{"formula": "Al3P2As", "sg": "P3m1, trigonal", "xc": "DFT-PBEsol", "mean atomic volume [Å^3/atom]": 21}
{"formula": "antifluorite Mg2Sn", "sg": "Fm-3m, cubic", "case": "external pressure of 3 GPa", "xc": "revPBE", "mean atomic volume [Å^3/atom]": 25, "expt.": "Mg2Sn (Fm-3m) at ambient pressure: volume 25.73 Å³/atom (diffraction)"}
{"formula": "NiCu2", "sg": "Immm", "xc": "DFT (LDA)", "mean atomic volume [Å^3/atom]": 11}
{"formula": "matlockite-type BaFI", "xc": "DFT-r2SCAN", "mean atomic volume [Å^3/atom]": 29, "expt.": "volume 28.74 Å³/atom (diffraction)"}
{"formula": "AlB2-type YB2", "xc": "WC", "mean atomic volume [Å^3/atom]": 12, "expt.": "volume 11.98 Å³/atom (diffraction)"}
{"formula": "rock-salt NbC", "sg": "Fm-3m, cubic", "xc": "DFT-r2SCAN", "mean atomic volume [Å^3/atom]": 11, "expt.": "volume 11.16 Å³/atom (diffraction)"}
{"formula": "CsRb3F4", "sg": "Pm-3m", "xc": "PET-OMAD-S (machine-learned potential)", "mean atomic volume [Å^3/atom]": 23}
{"formula": "WMo5Pt2", "sg": "P-4m2, tetragonal", "xc": "DFT-PBEsol", "mean atomic volume [Å^3/atom]": 15}
{"formula": "HfNb3C4", "sg": "Pm-3m", "xc": "DFT-PBEsol", "mean atomic volume [Å^3/atom]": 11}
{"formula": "half-Heusler TiNiGe", "sg": "F-43m, cubic", "case": "external pressure of 3 GPa", "xc": "AM05", "mean atomic volume [Å^3/atom]": 14}
{"formula": "Ag", "sg": "Fm-3m, cubic", "xc": "DFT-r2SCAN", "mean atomic volume [Å^3/atom]": 17, "expt.": "volume 17.06 Å³/atom (diffraction)"}
{"formula": "NiAs-type CuSn", "sg": "P63/mmc", "xc": "PET-OMat-S (machine-learned potential)", "mean atomic volume [Å^3/atom]": 19, "expt.": "volume 19.33 Å³/atom (diffraction)"}
{"formula": "vacancy-ordered double perovskite Cs2WCl6", "sg": "Fm-3m, cubic", "xc": "DFT-PBE", "mean atomic volume [Å^3/atom]": 33, "expt.": "volume 29.87 Å³/atom (293 K, diffraction)"}
{"formula": "NbTaN2", "sg": "P-3m1, trigonal", "xc": "DFT-r2SCAN", "mean atomic volume [Å^3/atom]": 11}
{"formula": "GaAl2NAs2", "sg": "I-4m2, tetragonal", "xc": "PET-OMAD-S (machine-learned potential)", "mean atomic volume [Å^3/atom]": 18}
{"formula": "stishovite (SiO2)", "sg": "P42/mnm", "case": "-1.2% uniaxial strain along [110]", "xc": "BKS (force field)", "mean atomic volume [Å^3/atom]": 8, "expt.": "unstrained SiO2 (P42/mnm): volume 7.75 Å³/atom (diffraction)"}